Simulation summary

[HSE] strontium magnesium fluoride in #4: calculated smallest direct gap = 9.04 eV
[GGA-PBEsol] B1 strontium selenide: bulk elastic modulus = 45 GPa; vs observed: bulk modulus 45.2 GPa (powder)
[vdW-DF3-opt2] praseodymium aluminate in #167 (remark: 4f levels left out): calculated E_g = 4.08 eV
[AM05] dolomite (calcium magnesium carbonate): bulk elastic modulus = 89 GPa; vs observed: bulk modulus 94.9 GPa (dolomite, ordered, single crystal, ultrasonic)
[GGA-PBEsol] black orthorhombic cesium lead iodide: heat of formation = -1.00 eV atom⁻¹; vs observed: formation enthalpy -538.9 kJ/mol (solution calorimetry in DMSO)
[HSE06+D3] pyrite-type platinum diantimonide in #205: G_iso = 81.4 GPa, Young's modulus (isotropic average) = 205 GPa, ν (polycrystalline) = 0.260, elastic stiffness c11 = 290 GPa, elastic stiffness c12 = 68.7 GPa, elastic stiffness c13 = 68.7 GPa; vs observed: C11 260 GPa (pyrite, single crystal, 298 K, ultrasonic pulse-echo), C12 68 GPa (pyrite, single crystal, 298 K, ultrasonic pulse-echo)
[r²SCAN+D4] Pb2O3 in P21/c: a-axis length = 7.573 Å, b-axis length = 5.658 Å, c lattice constant = 7.845 Å, lattice angle β = 113.10 degrees
[PET-OMat, Reuss's bound at 300 K, on a structure that the potential relaxed and DFT didn't] triclinic copper tungstate: bulk elastic modulus = 59 GPa; vs observed: bulk modulus 139 GPa (triclinic cuproscheelite, high-pressure powder x-ray diffraction)
[r²SCANh] potassium sulfate in #62: calculated smallest direct gap = 7.22 eV
[BEEF-vdW] defect chalcopyrite zinc gallium selenide: a-axis length = 5.663 Å, c lattice constant = 11.131 Å; vs observed: a = 5.496, c = 10.99 Å (defect chalcopyrite, 298 K, structure uncertain)
[AM05] MnIrSn in F-43m (remark: in its own antiferromagnetic order): total magnetic moment per atom = 0.00 Bohr magnetons per atom
[evGW0] orthorhombic zinc germanium nitride, r2SCAN-optimized structure: calculated smallest direct gap = 3.67 eV; vs observed: band gap 3.3 eV (approximate value)
[MS2] C15 ZrV2 in Fd-3m: V spin moment = 0.55 Bohr magnetons
[GGA-PBEsol] ilmenite-type nickel titanate: electronic contribution to the dielectric constant = 9.96
[r²SCANh] rubidium carbonate in #14: heat of formation = -1.89 eV atom⁻¹; vs observed: formation enthalpy -1136 kJ/mol, or -1.9623 eV/atom (298 K)
[vdW-DF3-opt2] filled skutterudite LaFe4Sb12: volume = 22.4 Å³ per atom
[HSE06+D3] fcc calcium in #225: elastic stiffness c33 = 24.3 GPa, elastic stiffness c44 = 18.1 GPa, elastic stiffness c66 = 18.1 GPa; vs observed: C44 14 GPa (single crystal)
[r²SCAN] CsCl-type iron monoaluminide: Fe spin moment = 2.27 Bohr magnetons; vs observed: ordered moment 0 μB (for Fe)
[vdW-DF3-opt2] B2 rhodium aluminide: heat of formation = -1.08 eV atom⁻¹; vs observed: formation enthalpy -212.7 kJ/mol, or -1.102 eV/atom (powder, direct synthesis calorimetry)
[r²SCAN+D3] KTP-type rubidium titanyl arsenate: volume = 14.8 Å³ per atom; vs observed: volume 14.90 Å³/atom (295 K, diffraction)
[HSEsol] NaCl-type neodymium nitride: volume = 16.7 Å³ per atom; vs observed: volume 17.08 Å³/atom (diffraction)
[vdW-DF-cx] Re2C in #194: volume = 11.5 Å³ per atom
[r²SCAN] calcium fluoride in #225: electronic contribution to the dielectric constant = 2.19; vs observed: electronic permittivity 2.04
[r²SCAN+rVV10] K3Cu3Th2S7 in #63: volume = 23.1 Å³ per atom; vs observed: K3Cu3Th2S7 (Pbcn): volume 23.32 Å³/atom (273 K, diffraction)